Calculated properties

GeSi5C6 (P3m1)
functional: PBE
calculated band gap E_g: 1.19 eV

chalcopyrite MgSiN2, ε = +3% along [110], all other strain components zero
functional: PET-OMAD-S+D3(BJ) (machine-learned potential)
lowest optical-branch frequency at the BZ center (negative for an imaginary mode): 275.4 1/cm

CdZnS2 (P3m1), (0001) biaxial strain, ε = -1.2%
functional: Stillinger-Weber (force field)
ΔE vs. the undeformed cell: 3.110 meV per atom
mean biaxial stress (tension positive): -1.875 GPa

MgZnCd2O4 (Cmc21), -2.4% biaxial strain in the (010) plane
functional: r²SCAN
cell length a: 6.616 Å
b: 12.37 Å
c lattice constant: 5.354 Å
ρ: 5.736 g/cm3
mean nearest-neighbour (NN) spacing: 2.013 Å
min. O–1NN distance: 1.942 Å

TaSi3C2Ge2 (Cmm2), P = 5 GPa
functional: r²SCAN
cell length a: 6.618 Å
b: 7.457 Å
c lattice constant: 4.739 Å
ρ: 6.170 g/cm3
mean nearest-neighbour (NN) spacing: 2.031 Å

ZrVW (Imma)
functional: PBE
maximum distance from V to its first-shell neighbors: 2.662 Å

EuMg2Sb2 (P-3m1), same cell size and shape as CaMg2Sb2
functional: PBE
maximum local spin moment: 6.614 μ_B

Ag2PtSn (F-43m)
functional: MACE-MPA-0 (machine-learned potential)
lowest optical-branch frequency at the BZ center (negative for an imaginary mode): 79.41 1/cm

RuNbO4 (Cmmm)
functional: SevenNet-0 (machine-learned potential)
shear modulus (VRH average): 59.43 GPa
Hill Young's modulus E_H: 163.5 GPa

GaB6As5Sb2 (R3m)
functional: PET-MAD-S 1.6 (machine-learned potential)
elastic stiffness coefficient c44: 74.10 GPa
VRH Poisson's ratio: 0.192
empirical Vickers hardness estimate: 12.92 GPa
v_L (polycrystal): 6.375 km s⁻¹
v_t (polycrystal): 3.935 km s⁻¹
Θ_D (elastic): 511.2 K

CdHg4Se5 (I-4m2)
functional: Stillinger-Weber (force field)
mean atomic volume: 28.1 Å³/atom

6H-SiC (P6_3mc)
functional: PBEsol
m_e*: 0.50 mₑ
experiment: electron mass 0.69 m_e (6H)

TiPb2TaO6 (Pmm2), same cell size and shape as AlPb2TaO6
functional: PBE
mean nearest-neighbour (NN) spacing: 2.124 Å
average Ti-site bond length (6 nearest neighbors): 1.985 Å

HfWO5 (Pmc21), on the lattice of TiWO5
functional: PBE
remark: doubtful
m_e*: 3.65 mₑ

MgCdGe2O6 (R3), same cell size and shape as MgCdSn2O6
functional: PBE
mean nearest-neighbour (NN) spacing: 2.053 Å
average Ge-site bond length (6 nearest neighbors): 2.020 Å

SnSi3 (Fmm2), (010) biaxial strain, ε = +1.5%
functional: GFN1-xTB (tight binding)
ΔE vs. the undeformed cell: 3.816 meV per atom
mean biaxial stress (tension positive): 1.594 GPa

Al5P3As2 (I-4m2), -1.5% biaxial strain in the (110) plane
functional: HSEsol
calculated band gap E_g: 1.93 eV

δ-NbN
functional: PBE
mean atomic volume: 10.8 Å³/atom
experiment: volume 10.50 Å³/atom (diffraction)

YLaCl6 (P-6), +3% biaxial strain in (0001), no Poisson relaxation
functional: PBEsol
remark: doubtful
m_e*: 4.38 mₑ

YPd3N2I2 (Cc), (001) biaxial strain, ε = -1.5%
functional: vdW-DF-C09
electronic density of states near the Fermi level (within about 0.4 eV): 0.420 states/eV per atom

Ni2Si (P6_3/mmc), same cell size and shape as Ni2Ge
functional: PBEsol
electronic density of states near the Fermi level (within about 0.2 eV): 0.603 states/eV per atom
maximum local spin moment: 0.000 μ_B

Bi4O4TeSe (Cmmm), uniaxial strain ε = -1% along [010]
functional: MS2
remark: doubtful: the gap is so narrow that the bands may be crossed or inverted
calculated band gap E_g: 0.11 eV

Na2O (P6_3/mmc)
functional: revPBE+D3
remark: doubtful: it relaxed to a cell whose proportions differ from the given one's by over 8%
mean atomic volume: 13.1 Å³/atom
experiment: Na2O (Fm-3m): volume 14.25 Å³/atom (diffraction)

Mg2Cd3Te5 (R3m), uniaxial strain ε = +1% along [0001]
functional: PBEsol
hole conductivity effective mass (directional harmonic mean): 0.246 mₑ
ΔE vs. the undeformed cell: 0.440 meV per atom
uniaxial stress (tension positive): 0.471 GPa

ScBiRu2O6 (P4/mmm)
functional: PET-OMat-S (machine-learned potential)
remark: without LO-TO splitting
ω_max(Γ): 869 1/cm

PtSSe (C2/m)
functional: LDA
remark: doubtful: the result may owe much to the strain of another method's geometry
electronic density of states near the Fermi level (within about 0.2 eV): 0.163 states/eV per atom

Ti4Ta4CN7 (Amm2)
functional: PBEsol
formation energy from the elements: -1.43 eV/atom

NaPO3 (R3m)
functional: optB88-vdW
hole conductivity effective mass (directional harmonic mean): 1.984 mₑ

HfPtS4 (P2/m), (100) biaxial strain, ε = +2.4%
functional: PBE+D3(BJ)
mean atomic volume: 20.3 Å³/atom

HfSi5N8 (I-4)
functional: PBE
formation energy from the elements: -0.97 eV/atom

In2AlAsSb2 (Imm2), (100) biaxial strain, ε = +1.2%
functional: PET-OMAD-S+D3(BJ) (machine-learned potential)
mean atomic volume: 29.7 Å³/atom

MgZnO2 (Pmmn), +2% biaxial strain in (010), no Poisson relaxation
functional: HSE06@PBE
calculated band gap E_g: 3.94 eV
experiment: Mg0.5Zn0.5O (alloy): band gap 4.5 eV (film, metastable solid solution)